{"formula": "Sn₄S₆TeSe", "sg": "#160", "xc": "LDA", "remark": "doubtful: it includes the strain energy of another functional's geometry", "enthalpy of formation [eV atom⁻¹]": -0.42}
{"formula": "Mg₂SnPBr₃", "sg": "#123", "xc": "r²SCAN", "enthalpy of formation [eV atom⁻¹]": -0.97}
{"formula": "SiGe", "sg": "#45", "xc": "r²SCAN", "enthalpy of formation [eV atom⁻¹]": 0.19}
{"formula": "hexagonal La₂O₂S", "xc": "PBE+D3", "remark": "doubtful: it includes the strain energy of another functional's geometry", "enthalpy of formation [eV atom⁻¹]": -3.18, "experiment": "formation enthalpy -3.573 eV/atom (powder, average of compiled experimental values)"}
{"formula": "NbWMo", "sg": "#156", "xc": "GGA-PBE", "remark": "doubtful: it includes the strain energy of another functional's geometry", "enthalpy of formation [eV atom⁻¹]": -0.07}
{"formula": "Ge7C", "sg": "Cm", "xc": "MS2", "remark": "doubtful: it includes the strain energy of another functional's geometry", "enthalpy of formation [eV atom⁻¹]": 0.29}
{"formula": "Te5Se", "sg": "P2", "xc": "PBE+D3", "enthalpy of formation [eV atom⁻¹]": 0.00}
{"formula": "GeGaSbTe₄", "sg": "#160", "xc": "rev-vdW-DF2", "enthalpy of formation [eV atom⁻¹]": -0.12}